DFT results

| Formula | Space group | System | Functional | Remark | Result | measured |
|---|---|---|---|---|---|---|
| NaSrBi | - | (10-10) slab, ~7 Å thick, indexed on the ordered crystal's axes | PBEsol+D3(BJ) | - | VBM depth below vacuum 3.2 eV | - |
| AgF2 | I4/mcm | (101)-oriented surface, 3.7 Å thick film | MS0 | - | calculated E_g 0.0 eV | bulk AgF2 (alpha-AgF2, Pbca): band gap 2.2 eV (ceramic, spectroscopic ellipsometry) |
| NbAuAl | P63/mmc | - | r²SCAN | - | DOS within ~0.4 eV of E_F 0.633 states/eV per atom | - |
| HfMoN | P4/nmm | (101)-oriented surface, 8.8 Å thick film | r²SCAN | - | workfunction 4.3 eV | - |
| La2MnIr4As3 | C222 | lead-for-arsenic substitution (4-fold site), 1/9 substitution | GGA-PBEsol | not the ground state; doubtful: it relaxed to a cell whose proportions differ from the given one's by over 8% | DOS within ~0.4 eV of E_F 0.608 states/eV per atom; spin polarization P close to the Fermi level -5.78 %; total spin moment m_s of the cell 10.86 Bohr magnetons; largest single-site spin moment (m_max) 3.447 Bohr magnetons | - |
| Y2FeZnC | P4/mmm | Cu substituting for Fe, 1 in 6 | GGA-PBEsol | - | substitutional energy 0.9 eV | - |
| Y2Sc3In3N8 | P-4m2 | phosphorus-for-nitrogen substitution (next to 2 In, 2 Sc and 2 Y), 1/16 substitution | r²SCAN | - | a-axis length 4.759 Å; cell parameter along the c axis 9.365 Å; average distance from the dopant site to its 6 nearest neighbors 2.501 Å; lattice volume change on a per-atom basis 4.124 % | - |
| In6N3PAs2 | Cm | neutral indium-on-arsenic antisite defect (site 2 of 2), calculated in a cell of 36 atoms | HSE | - | calculated energy gap between occupied and unoccupied states 0.000 eV | - |
| HgTl2SnI4 | C2/m | (010)-oriented surface, 11.6 Å thick film | HSE | - | calculated E_g 2.4 eV | - |
| TlGeSbBr6 | P312 | (11-20)-oriented surface, 10.7 Å thick film | GGA-PBEsol | - | EA 4.2 eV | - |
| Sn2Ge2SSe7 | P3m1 | neutral tin self-interstitial, supercell size: 36 atoms, reference: pure elements | PBEsol+D3(BJ) | doubtful: it includes the strain energy of another functional's geometry | formation energy -0.7 eV | - |
| GaSO3H | P-1 | - | MS2 | doubtful: it includes the strain energy of another functional's geometry | E_form -1.0 eV per atom | - |
| PtPd9Ag2 | P4/mmm | - | r2SCAN+SOC | - | DOS within ~0.4 eV of E_F 1.210 states/eV per atom | - |
| Ta2Nb | P-3m1 | (10-10) surface, 4.0 Å film | GGA-PBEsol | - | surface energy σ 3.0 J/m2 | - |
| Zr4NiGe | I422 | - | HSE | - | calculated E_g 0.0 eV | - |
| SnSb2Te4 | R-3m | P substituting for Sn, 1 in 4 | TASK | - | calculated widest band gap in the vicinity of the Fermi level 0.383 eV; calculated energy gap between occupied and unoccupied states 0.000 eV | - |
| B1 ZrC | - | - | optB88-vdW | - | DOS within ~0.4 eV of E_F 0.165 states/eV per atom | - |
| FeCoNi4 | Pmm2 | (110) surface, 8.0 Å film | MEAM (force field) | - | surface energy σ 1.8 J/m2 | - |
| RbCl3 | P-1 | (100)-oriented surface, 16.5 Å thick film | HSE12s | - | EA 4.3 eV | - |
| Ta2Re4W | C2/m | - | GGA-PBEsol | - | E_form -0.1 eV per atom | - |
| KCrS2 | R3m | - | AM05 | - | calculated widest band gap in the vicinity of the Fermi level 1.047 eV; calculated energy gap between occupied and unoccupied states 1.047 eV | - |
| Ti2PtPdGa2 | P-6m2 | lead-for-gallium substitution (next to 3 Pd, 2 Pt and 6 Ti), 1/12 substitution | GGA-PBEsol | - | DOS within ~0.4 eV of E_F 0.682 states/eV per atom | - |
| La3Bi2Te | P-3m1 | (11-20)-oriented surface, 9.2 Å thick film | MACE-MPA-0 (machine-learned potential) | - | surface energy σ 0.7 J/m2 | - |
| Mg3VRh4 | P4/mmm | (110) surface, 10.8 Å film | SCAN+rVV10 | doubtful: it includes the strain energy of another functional's geometry | surface energy σ 2.0 J/m2 | - |